Computed values

When KBiMo$_{2}$O$_{8}$ (P$\bar{3}$m1, trigonal) is calculated with DFT (r2SCAN), the mean atomic volume is 19.4 A^3/atom.
We ran DFT (r2SCAN) on Ag5Au6In (Immm) and found that its mean atomic volume is 17.7 A^3/atom.
Experimentally, NaGaGe2O6 (C2/c) has a volume of 11.46 Å³/atom (293 K, diffraction). We ran DFT (r2SCAN) on NaGaGe$_{2}$O$_{6}$ pyroxene and found that its mean atomic volume is 11.4 A^3/atom.
We ran DFT (r2SCAN) on Y$_{2}$ZrCu$_{4}$Si$_{4}$ (Immm, orthorhombic) and found that its mean atomic volume is 16.0 A^3/atom.
When Sr5MnS6 (C2/m) is calculated with r²SCAN+rVV10, the mean atomic volume is 25.5 A^3/atom.
We ran r²SCAN+U on Na$_{2}$AgNiO$_{4}$ (P2/m, monoclinic) and found that its mean atomic volume is 11.3 A^3/atom.
We ran r²SCAN+U on PbLaCoSbO6 (Pc, no. 7) and found that its mean atomic volume is 13.0 A^3/atom.
As measured, RbC6HO4Cl2·2H2O (P21/c) has a volume of 12.49 Å³/atom (293 K, diffraction). When RbC$_{6}$HO$_{4}$Cl$_{2}$·2H$_{2}$O (P2$_{1}$/c, monoclinic) is calculated with r²SCAN+rVV10, the mean atomic volume is 11.8 A^3/atom.
We ran DFT (r2SCAN) on MgPdAu$_{2}$ (P4/mmm, tetragonal) and found that its mean atomic volume is 16.4 A^3/atom.
We ran DFT (r2SCAN) on CaLaAg2 (P4/mmm) and found that its mean atomic volume is 26.3 A^3/atom.
We ran r²SCAN+rVV10 on Ta2NiTe5 (Cmcm) and found that its mean atomic volume is 26.9 A^3/atom.
We ran r²SCAN+rVV10 on C$_{18}$H$_{16}$O$_{2}$ (P2$_{1}$/c, monoclinic) and found that its mean atomic volume is 8.7 A^3/atom.
When BaCa$_{2}$MgCl$_{8}$ (P2/m, monoclinic) is calculated with r²SCAN+rVV10, the mean atomic volume is 27.9 A^3/atom.
When RbMgInBr4 (P21/m) is calculated with r²SCAN+rVV10, the mean atomic volume is 34.0 A^3/atom.
We ran DFT (r2SCAN) on Nd$_{11}$Ni$_{4}$In$_{9}$ (Cmmm, orthorhombic) and found that its mean atomic volume is 25.7 A^3/atom.
We ran DFT (r2SCAN) on CsK2RhO4 (I-42m) and found that its mean atomic volume is 20.9 A^3/atom.
In experiments on BiO2 (P21/m), the volume is 23.80 Å³/atom (298 K, diffraction). We ran DFT (r2SCAN) on BiO2 (I41/amd) and found that its mean atomic volume is 17.5 A^3/atom.
When CrF$_{3}$ (Fd$\bar{3}$m, cubic) is calculated with r²SCAN+U, the mean atomic volume is 16.4 A^3/atom.
When ordered Sr$_{0.25}$Ca$_{0.75}$Pd (P4/mmm, tetragonal) is calculated with DFT (r2SCAN), the mean atomic volume is 22.5 A^3/atom.
Experiment gives CaCu(AsO4)(OH) (P212121) a volume of 10.99 Å³/atom (293 K, diffraction). We ran DFT (r2SCAN) on CaCu(AsO$_{4}$)(OH) (P2$_{1}$2$_{1}$2$_{1}$, orthorhombic) and found that its mean atomic volume is 11.0 A^3/atom.
We ran DFT (r2SCAN) on Hf$_{4}$TiZn (P4/mmm, tetragonal) and found that its mean atomic volume is 20.3 A^3/atom.
We ran DFT (r2SCAN) on YZrCo (P21/m) and found that its mean atomic volume is 22.1 A^3/atom.
We ran r²SCAN+rVV10 on CsBiN (C2/m, monoclinic) and found that its mean atomic volume is 34.5 A^3/atom.
When La6TeBr8 (R-3) is calculated with r²SCAN+rVV10, the mean atomic volume is 32.4 A^3/atom.
When YPtSn$_{4}$ (Cmcm, orthorhombic) is calculated with DFT (r2SCAN), the mean atomic volume is 24.7 A^3/atom.
When BaNdAgS$_{3}$ (Cmcm, orthorhombic) is calculated with r²SCAN+rVV10, the mean atomic volume is 25.1 A^3/atom.
As measured, C8H9N3O2 (P-1) has a volume of 9.11 Å³/atom (120 K, diffraction). When C8H9N3O2 (P-1) is calculated with r²SCAN+rVV10, the mean atomic volume is 8.7 A^3/atom.
When Li$_{5}$PuO$_{5}$ (C2/m, monoclinic) is calculated with r²SCAN+U, the mean atomic volume is 10.9 A^3/atom.
When YMgGa$_{2}$ (P4/mmm, tetragonal) is calculated with DFT (r2SCAN), the mean atomic volume is 20.2 A^3/atom.
We ran DFT (r2SCAN) on V$_{2}$Pd$_{5}$Au$_{5}$ (P$\bar{1}$, triclinic) and found that its mean atomic volume is 15.9 A^3/atom.
Measurements on LiPr(SO4)2 (P21/c) find a volume of 12.90 Å³/atom (diffraction). When LiPr(SO$_{4}$)$_{2}$ (P2$_{1}$/c, monoclinic) is calculated with DFT (r2SCAN), the mean atomic volume is 13.1 A^3/atom.
Experiment gives Tm2CuB4O10 (P21/c) a volume of 8.90 Å³/atom (diffraction). We ran r²SCAN+U on Tm2CuB4O10 (P21/c, No. 14) and found that its mean atomic volume is 8.8 A^3/atom.